As measured, O2Ta (P42/mnm) has a band gap of 0.3 eV (film, spectroscopic ellipsometry). At the HSE06+D3(BJ) level, O2Ta (Fmm2) shows a calculated band gap of 0.00 eV.
At the HSE06 hybrid DFT level, BeCuGaTe3 (Cc) shows a calculated band gap of 1.67 eV.
When TeZn (P63mc) is measured, the band gap is 2.3 eV (nanostructure, micro-photoluminescence of single nanowires at room temperature). At the GW (G0W0 from PBE) level, wurtzite TeZn (P63mc) shows a calculated band gap of 2.28 eV.
At the mBJ level, SeTe4Zn5 (Cm) (+2% uniaxial strain parallel to [001]) shows a calculated band gap of 2.21 eV.
At the HSE06 hybrid DFT level, CdLa2O6Pt (R-3) (-1.2% uniaxial strain parallel to [1-100]) shows a calculated band gap of 3.45 eV.
At the r2SCANh level, Li2Rb2S4Zr (P2) (ordered C222 structure with 100% unlike-atom pairs) shows a calculated band gap of 3.96 eV.
According to r2SCAN meta-GGA, Sn3GeTe4 (P2/c) (-3% uniaxial strain along [001]) has a calculated band gap of 0.00 eV.
According to TASK, IMgS2Sb (C2/m) (with the lattice vectors of MgSbSe2I) has a calculated band gap of 1.78 eV.